First-principles data

We ran MACE-MPA-0 (machine-learned potential) on the La-Y-Au-Zn compound La₃Y₃Au₄Zn₂ (I4/mmm) and found that its transverse speed of sound in a polycrystal is 1.508 km/s and its elastic Debye temperature is 172.3 K.

When LiNi₂P₂ (lithium nickel phosphide) (I4/mmm) (under biaxial strain of +3% in the (001) plane) is calculated with DFT-PBEsol, the density of states within about 0.2 eV of the Fermi level is 0.493 states/eV per atom, the energy relative to the unstrained cell is 13.49 meV/atom and the mean in-plane stress, positive in tension is 5.543 GPa.

When Ga5P4Sb (I-4m2) is calculated with DFT-r2SCAN, the hole mass (harmonic mean over directions) is 0.208 m_e.

When TiMo₃Ga₂C₂ (titanium molybdenum gallium carbide) (P3m1) is calculated with DFT (LDA), the density of states within about 0.2 eV of the Fermi level is 0.443 states/eV per atom.

We ran DFT-PBEsol on NaCaScF₆ (sodium calcium scandium fluoride) (P3) (remark: doubtful) and found that its hole mass (harmonic mean over directions) is 4.739 m_e.

When ScO₂ (scandium oxide) (C2/m) is calculated with DFT-HSE06, the calculated band gap is 5.3 eV.

When SrCa₂TeO₆ (R3̄) is calculated with PBEsol+D3(BJ) (remark: doubtful: it includes the strain energy of another functional's geometry), the formation energy is -2.5 eV/atom.

As measured, unstrained V2O5 (Pmmn) has a volume of 12.91 Å³/atom (diffraction). We ran HSE06+D3(BJ) on V₂O₅ (vanadium oxide) (P1̄) (+1% uniaxial deformation along [100]) and found that its volume is 13 Å³/atom.

When the Y-Zr-Cu compound YZr₂Cu (P4mm) is calculated with DFT-r2SCAN, the density is 6.227 g/cm³, the mean distance to the nearest neighbour is 2.935 Å, the lattice constant a is 3.294 Å, the lattice constant c is 8.231 Å and the mean distance from the Cu site to its 4 nearest neighbours is 2.785 Å.

We ran PBEsol+D3(BJ)-ATM on MgGa₂S₄ (magnesium gallium sulfide) (P4̄2m) and found that its calculated band gap is 2.2 eV.

We ran DFT-PBEsol on Ca2Zr2PbGeO10 (P1) (remark: doubtful: the cell and its end members may not have kept one structure) and found that its energy of mixing from CaZrGeO5 and CaZrPbO5 in the P-1 structure is 17.01 meV/atom.

We ran DFT-HSE06 on Ba2IrNiO6 (Fm-3m) (+3% biaxial strain in the (001) plane, other dimensions held) and found that its largest spin moment on one atom is 1.797 μB.

We ran DFT-HSE06 on K₂Li₂ZrSe₄ (potassium lithium zirconium selenide) (C2/m) and found that its calculated band gap is 1.7 eV.

When Zr₂PtS₄Se₂ (P3m1) is calculated with rVV10 (remark: doubtful: the gap is so narrow that the bands may be inverted), the electron effective mass is 0.71 m_e.

We ran PET-MAD-S 1.6 (machine-learned potential) on Mg₂GeSiAs₄ (I4̄2m) and found that its elastic constant C44 is 36.61 GPa and its Poisson's ratio (Hill average) is 0.283.

We ran DFT (LDA) on HgZnS₂ (mercury zinc sulfide) (Pmc2₁) and found that its formation energy is -0.6 eV/atom.

When SrY2Al9 (R-3m) is calculated with SevenNet-l3i5 (machine-learned potential), the bulk modulus is 65 GPa.

We ran vdW-DF2 on Lu2In2S (R-3m) and found that its density of states within about 0.2 eV of the Fermi level is 0.601 states/eV per atom.

When Sc₃PdN (scandium palladium nitride) (I4/mcm) is calculated with MACE-MPA-0 (machine-learned potential), the lowest optical phonon at the zone centre (negative if imaginary) is -62.31 cm⁻¹.

We ran DFT-PBEsol on TbRu₂B₂ (terbium ruthenium boride) (I4/mmm) and found that its magnetic moment is 1.2 μB/atom.

When the Pd-Cu-In compound PdCu₄In (F4̄3m) is calculated with DFT-r2SCAN, the density of states within about 0.2 eV of the Fermi level is 0.308 states/eV per atom, the Drude plasma energy (mean over directions) is 5.228 eV and the resistivity times mean free path, ρλ (mean over directions) is 13.43 10⁻¹⁶ Ω m².

When SrMo₂O₄ (strontium molybdenum oxide) (I4₁/amd) is calculated with DFT-PBEsol, the calculated band gap is 0.0 eV.

When the Ni-Pd-Sn compound Ni₂PdSn (I4/mmm) (cell parameters taken from Ni₂AuSn) is calculated with DFT-HSE06, the calculated band gap is 0.0 eV.

When MgZn₅CdO₇ (magnesium zinc cadmium oxide) (Cm) is calculated with DFT (LDA), the calculated band gap is 0.9 eV.